Computed values

Crystal	Symmetry	Case	Theory	Remark	Result	measured
BiFe2AlO6	R3	-	DFT-PBE	-	ΔHf -1.59 eV per atom	-
CrCu2P2O8	P-1, #2	-	PBE+U	-	maximum local spin moment 3.720 μB	-
CsAu	Pm-3m, #221	-	PET-OMAD-S (machine-learned potential)	-	aggregate compressional wave velocity VP 1.860 km/s; aggregate shear-wave velocity VS 1.044 km/s; Debye temperature ΘD from the average sound velocity 104.8 K	Debye temperature = 72 K (CsCl type, 4.2 K, from recoil-free fraction relative to metallic Au, at 1 bar, 197Au Mössbauer spectroscopy)
Ni2PdPtSi4	Pm, #6	-1.2% biaxial strain in the (100) plane	DFT-PBEsol	-	distance from platinum to the furthest atom in its first coordination sphere 2.816 Å; strain perpendicular to the (100) plane 1.119 %	-
Sr2RuTaO6	P4/mmm	-	MACE-MPA-0 (machine-learned potential)	-	stiffness matrix element C44 56.60 GPa	-
In3Y2N5	R-3m, #166	-	PET-OMat-S+D3(BJ) (machine-learned potential)	-	stiffness matrix element C44 79.05 GPa; Voigt-Reuss-Hill Poisson ratio ν_VRH 0.272; aggregate compressional wave velocity VP 6.212 km/s; aggregate shear-wave velocity VS 3.476 km/s; Debye temperature ΘD from the average sound velocity 485.4 K	-
CuAu-I Ga0.5Al0.5As	-	+3% uniaxial strain along [100]	HSE06@PBE	-	theoretical bandgap energy 1.54 eV	-
fluorite TiO2	Fm-3m	-	DFT-PBE	without LO-TO splitting	highest Γ-point phonon frequency 561 cm^-1	TiO2 (rutile, P42/mnm): highest zone-centre phonon = 826 cm⁻¹ (Raman)